Calculated properties

B3Ga2N3Te2 (space group P3) by HSE06+D3 => average volume per atom 19 A^3/atom
NiAs-type CuSn by PBEsol => average volume per atom 18 A^3/atom [experiment: volume 19.33 Å³/atom (diffraction)]
Mg6Al6Ge4S19 (space group Pm) by r2SCAN+rVV10 => average volume per atom 21 A^3/atom
LiS2Sc (space group R-3m) by r2SCAN+rVV10 => average volume per atom 18 A^3/atom